DFT results

Formula; Symmetry; System; observed; Method; Volume [Å³ per atom]
orthorhombic IrTbSi2; #71; -; -; GGA-PBE; 17.9
hexagonal In3Co4Au; #187; -; -; PET-OMat-S (machine-learned potential); 17.7
cubic Ni2Th; #227; -; Ni2Th (P6/mmm): volume 17.47 Å³/atom (diffraction); MACE-MPA-0 (machine-learned potential); 16.6
cubic Cu2O (cuprous oxide); #224; -; volume 12.97 Å³/atom (diffraction); GGA-PBE; 13.5
trigonal GaIn2AsSb2; #156; under 6 GPa; -; DFT-LDA; 27.1
monoclinic Sn2GeC; #8; -; -; PET-MAD-S 1.6 (machine-learned potential); 19.4
tetragonal Zr3GeO8; #121; -; volume 10.91 Å³/atom (diffraction); rigid-ion Morse (force field); 11.1
monoclinic BaTi2O5 (barium dititanate); #12; (001) plane strained biaxially by +1.5%; unstrained BaTi2O5 (C2/m): volume 12.68 Å³/atom (diffraction); SevenNet-0 (machine-learned potential); 13.3
tetragonal CuHgBa2O4; #123; (100) plane strained biaxially by +2.4%; -; PET-OMat-S (machine-learned potential); 19.6
layered perovskite potassium tetrafluoromanganate(II); -; uniaxially strained by +1.5% along [110]; -; SevenNet-l3i5+D3(BJ) (machine-learned potential); 17.0
cubic Ru3Ta; #221; uniaxially strained by +0.5% along [110]; -; PET-OMat-S (machine-learned potential); 14.8
hexagonal Bi3La5; #193; -; -; PET-OMAD-S (machine-learned potential); 33.2
Al3B5N4P4; Cm; -; -; PBE+D3(BJ); 11.7
monoclinic Ga4In2PAs5; #6; (001) plane strained biaxially by +1.6%; -; PET-MAD-S 1.6 (machine-learned potential); 24.8
NiCu2Al; F-43m; at 6 GPa; -; rVV10; 11.8
monoclinic SnGeBi2Te5; #8; uniaxially strained by +2.4% along [100]; -; PET-MAD-S 1.6 (machine-learned potential); 34.7
orthorhombic GaIn2P3; #44; -; -; MACE-MPA-0 (machine-learned potential); 24.7
trigonal Al2Ga4NAs5; #156; -; -; GFN1-xTB (tight binding); 21.3
delta-CuTi; -; uniaxially strained by +1.2% along [100]; unstrained CuTi (P4/mmm): volume 14.08 Å³/atom (diffraction); GGA-PBEsol; 13.7
monoclinic PtHfS4; #10; (100) plane strained biaxially by -0.75%; -; DFT-LDA; 19.0
ideal β-cristobalite germanium dioxide; #227; -; GeO2 (P42/mnm): volume 9.22 Å³/atom (diffraction); PET-MAD-S 1.6 (machine-learned potential); 20.6
monoclinic CuMn2As2O8; #14; -; -; PBE+U; 13.5
In2Bi; P6/mmm; -; -; GGA-PBEsol; 28.5
hexagonal Al3Ti2C4; #194; (11-20) plane strained biaxially by +1%; -; GGA-PBE; 11.0